* Nb-Pt-Au-Be compound Nb5PtAuBe (Fmmm, no. 69): PBE cell volume per atom 17 Å³/atom
* potassium gold telluride (KAuTe) (Cmme, no. 67): r2SCAN cell volume per atom 35 Å³/atom; vs experiment: KAuTe (P63/mmc): volume = 30.36 Å³/atom (diffraction)
* lithium ruthenium vanadium oxide (Li2RuVO6) (R3, no. 146): r2SCAN+rVV10 cell volume per atom 9 Å³/atom
* manganese cobalt nickel germanide (Mn3Co7Ni2Ge4) (R-3m, no. 166): r2SCAN cell volume per atom 12 Å³/atom
* MoKrI3 (P-6m2): r2SCAN+rVV10 cell volume per atom 38 Å³/atom
* Cs2Co2O5 (Cm): r2SCAN+U cell volume per atom 23 Å³/atom
* gadolinium molybdenum oxide (Gd2Mo2O7) (I41/a, no. 88): r2SCAN+U cell volume per atom 13 Å³/atom
* lithium tin bromide (Li2SnBr6) (R-3, no. 148): r2SCAN+rVV10 cell volume per atom 27 Å³/atom
* Mg-Tl compound Mg5Tl (R3, no. 146): r2SCAN cell volume per atom 23 Å³/atom
* potassium chromium fluoride (KCr2F6) (Fdd2, no. 43): r2SCAN+U cell volume per atom 16 Å³/atom
* La6Sb5Te7 (Pmm2), no spin: r2SCAN cell volume per atom 32 Å³/atom
* silver copper titanium sulfide (AgCu3TiS4) (P-43m, no. 215): r2SCAN+rVV10 cell volume per atom 18 Å³/atom
* cesium vanadium oxide (Cs3VO4) (Pmn21, no. 31): PBE cell volume per atom 27 Å³/atom
* Y2NBr2 (P-3m1): r2SCAN+rVV10 cell volume per atom 22 Å³/atom
* indium chromium oxide (In2Cr3O12) (C2, no. 5), spin polarization neglected: PBE cell volume per atom 21 Å³/atom
* sodium protactinium nitride (NaPaN2) (I41/amd, no. 141), spin polarization neglected: r2SCAN cell volume per atom 15 Å³/atom